According to DFT-PBEsol, BiNbO$_{4}$ (P-4m2) has a V/N of 12.2 A^3/atom. Measurements on BiNbO4 (P-1) find a volume of 13.55 Å³/atom (diffraction).